According to HSE06@PBE, GeSi₅ (No. 10) has a calculated band gap of 1.09 eV. At the SevenNet-l3i5 (machine-learned potential) level, Rb2KCrF6 (Fm-3m) shows a shear modulus (Hill average) of 13.00 GPa, a Young's modulus (Hill average) of 34.60 GPa, an elastic constant C11 of 73.70 GPa, an elastic constant C12 of 14.35 GPa and an elastic constant C44 of 6.91 GPa. According to HSEsol, MgGe2SiO5 (P3m1) (remark: doubtful: the step to a band edge, which was taken from another method's bands, may not hold here) has a calculated smallest direct gap of 1.255 eV. At the DFT (PBEsol) level, Mo3Re7 (P3m1) (at 10 GPa) shows a change in volume of -2.702 %. At the PET-MAD-S 1.6 (machine-learned potential) level, CdZnO2 (P-4m2) (+0.75% uniaxial strain along [100]) shows a lowest optical phonon at the zone centre (negative if imaginary) of 102.7 cm⁻¹. According to DFT (r2SCAN), MgLa₂O₄ (No. 139) (-0.8% equibiaxial strain in (001)) has a lattice constant a of 3.857 Å, a lattice constant c of 12.59 Å, a density of 6.490 g/cm³, a mean distance to the nearest neighbour of 2.133 Å, a shortest distance from O to its first shell of neighbours of 1.928 Å and a longest distance from O to its first shell of neighbours of 2.344 Å. At the rigid-ion Morse (force field) level, strontium titanium trioxide (No. 38) (remark: doubtful) shows a volume of 12.1 Å³/atom. In experiments on SrTiO3 (Pm-3m), the volume is 11.85 Å³/atom (diffraction). At the DFT (PBE) level, Ti₂TaMoSi₄ (No. 25) (-0.75% equibiaxial strain in (001)) shows a calculated band gap of 0.00 eV. At the PBE+U level, FeB2SnO6 (P-1) shows a formation energy of -2.39 eV/atom. At the DFT-LDA level, ZnNiO₂ (No. 166) (at the lattice parameters of CdNiO₂) shows a magnetic moment of 0.50 μB/atom. According to DFT (PBEsol), Co₂PdFe (No. 11) (-2.25% equibiaxial strain in (001)) has a volume of 11.7 Å³/atom. According to MACE-MPA-0 (machine-learned potential), caesium peroxide (No. 225) (external pressure of 1 GPa) has an enthalpy relative to the Immm structure of 389.9 meV/atom. At the DFT (PBE) level, YCuCoP₂ (No. 119) shows a volume of 14.4 Å³/atom. According to CHGNet 0.3.0 (machine-learned potential), nickelous oxide (No. 166) (strained +1.8% in shear between [1-100] and [0001]) has an energy relative to the unstrained cell of 0.532 meV/atom and a shear stress of 1.174 GPa. According to DFT (PBE), ordered LaW₀.₅Mo₀.₅N₃ (No. 25) (external pressure of 2.5 GPa) has a volume of 13.3 Å³/atom. According to DFT (r2SCAN), Y₂PF₃ (No. 65) (external pressure of 2 GPa) has a volume of 23.2 Å³/atom.